Compound	Space group	System	Theory	Remark	Result	observed
SiGe2N4	P2_1/m	-	GGA-PBEsol	doubtful	formation enthalpy -0.54 eV per atom	-
Mo4AlCP2	P-3m1	neutral vacancy on the Mo sublattice (VMo) (next to 3 C), supercell size: 32 atoms, reference: pure elements	LDA	doubtful: it includes the strain energy of another functional's geometry	energy of formation 1.39 eV	-
demicheleite-(Cl) (BiSCl)	Pnma	neutral H interstitial, 24-atom cell, from the pure elements	r²SCAN+rVV10	doubtful: it includes the strain energy of another functional's geometry	energy of formation 1.27 eV	-
Ga3Al2AsSb4(100) surface	Imm2	8.6 Å slab	r²SCAN	-	E_surf 0.60 J m-2	-
TiNbSi4	F222	W-on-Nb substitution (WNb), substituted fraction x = 1/6	GGA-PBEsol	-	unit cell dimension a 4.766 angstrom; b-axis lattice constant 8.246 angstrom; lattice constant c 8.571 angstrom; mean distance between the dopant and its 10 nearest neighbours 2.667 angstrom; per-atom volume change ΔV/V_0 -0.680 %	-
KBiO3	R-3c	-	MACE-MPA-0+D3(BJ) (machine-learned potential)	-	volume per atom 15.3 Å³/atom	-
Ru3Rh(010) surface	Pmmn	4.3 Å slab	GGA-PBE	-	average nearest-neighbor distance ⟨d_NN⟩ 2.544 angstrom; distance between the top and bottom atomic planes of the slab 2.190 angstrom; shortest interatomic contact 2.521 angstrom	-
CdMnO2	Cm	-	GGA-PBE	-	formation enthalpy -1.17 eV per atom	-
Cd2SSe	R3m	-	Stillinger-Weber (force field)	-	volume per atom 26.2 Å³/atom	-
Nb2W2Mo(100) surface	C2/m	6.5 Å slab	GGA-PBEsol	-	average DOS within approximately ±0.2 eV of the Fermi level 0.994 states/eV per atom	-
ZnHgIn4S8	F-43m	-	PET-OMAD-S (machine-learned potential)	-	volume per atom 22.1 Å³/atom	-
Ga3AlB2AsSb5	Cm	-	PET-OMat-S (machine-learned potential)	-	volume per atom 24.9 Å³/atom	-
Li2MgMn3O8	R-3m	-	GGA-PBE	-	highest spin moment of any atom 2.466 μB	Li2MgMn3O8 (cation-ordered cubic spinel, P4332): ordered moment 3 μB (powder, for Mn, 1.8 K, SQUID magnetisation isotherm up to 7 T)
In2GaSb2As(010) surface	Cm	4.5 Å slab	PBE+D3(BJ)	-	ionization potential 4.83 eV	-
MnZn	Pm-3m	Ga-on-Zn substitution (GaZn), x_Ga = 12.5%	GGA-PBEsol	-	average DOS within approximately ±0.4 eV of the Fermi level 0.616 states/eV per atom; spin polarization near the Fermi level -43.21 %; cell spin magnetic moment 21.61 μB; highest spin moment of any atom 2.668 μB	-
WMoO6	P4cc	N substituting for O (next to 1 W), 1 in 24	GGA-PBEsol	doubtful	cell spin magnetic moment 1 μB	-
TiWCN	P3m1	(11-20) surface, 8.6 Å film	LDA	-	average DOS within approximately ±0.2 eV of the Fermi level 0.670 states/eV per atom	-
Pt2GeSi(100) surface	Pmn2_1	7.3 Å slab	GGA-PBE	-	E_surf 1.24 J m-2	-
Li5AgCl6	C2/m	-	LDA	-	unit cell dimension a 18.65 angstrom; b-axis lattice constant 3.569 angstrom; lattice constant c 6.213 angstrom	-
Y2PF3	Cmmm	-	HSE03	-	theoretical width of the largest electronic gap close to E_F 1.508 eV; theoretical highest occupied to lowest unoccupied eigenvalue gap 1.508 eV	-
alpha-Al(110) surface	-	14.2 Å slab	GGA-PBEsol	-	average DOS within approximately ±0.2 eV of the Fermi level 0.431 states/eV per atom	-
Ni2CuSn	Amm2	Ga-on-Sn substitution (GaSn) (site 1 of 2), substituted fraction x = 1/8	GGA-PBE	-	average DOS within approximately ±0.4 eV of the Fermi level 0.598 states/eV per atom	-
Si5C3	P-43m	neutral Si-on-C antisite, 32-atom cell, Si-rich	PET-OMat-S (machine-learned potential)	-	energy of formation 1.12 eV	-
SnPb3SSe2Te	Pmmm	neutral Se vacancy, 32-atom cell	GGA-PBEsol	-	theoretical highest occupied to lowest unoccupied eigenvalue gap 0.000 eV	-
Zn2PI	R3m	nanosheet, 1 ML	rev-vdW-DF2	doubtful	ionization potential 4.14 eV	-
Al5GaN6(10-10) surface	P31m	4.7 Å slab	MACE-MPA-0 (machine-learned potential)	-	E_surf 2.20 J m-2	-
HfZr2NbN4	P-6m2	-	MACE-MPA-0 (machine-learned potential)	-	lowest q = 0 optical phonon frequency ν_opt (minus sign if imaginary) 103.2 cm⁻¹	-
Hf2IrPtSi2	Pmc21	neutral Si interstitial, 24-atom cell, from the pure elements	r²SCAN	-	energy of formation 4.35 eV	-
Mo4S4SeTe3	Pm	neutral vacancy on the Te sublattice (VTe) (site 3 of 3), supercell size: 24 atoms	r²SCAN	-	theoretical highest occupied to lowest unoccupied eigenvalue gap 0.165 eV	-
SnGe2	P3m1	neutral F interstitial (F_{i}), supercell of 24 atoms, under germanium-rich conditions	GGA-PBE	-	energy of formation -2.04 eV	-
Ge2BiSbTe5	Cm	-	MACE-MPA-0 (machine-learned potential)	-	E_mix (ref. Ge2Sb2Te5 and Ge2Bi2Te5, both Cm) 0.324 meV atom⁻¹	-
CsRbPbSnCl6	P2/m	-	PET-OMat-S (machine-learned potential)	doubtful: the cell and its end members may not have kept one structure	E_mix (ref. Cs2PbSnCl6 and Rb2PbSnCl6, both P4/m) 1.448 meV atom⁻¹	-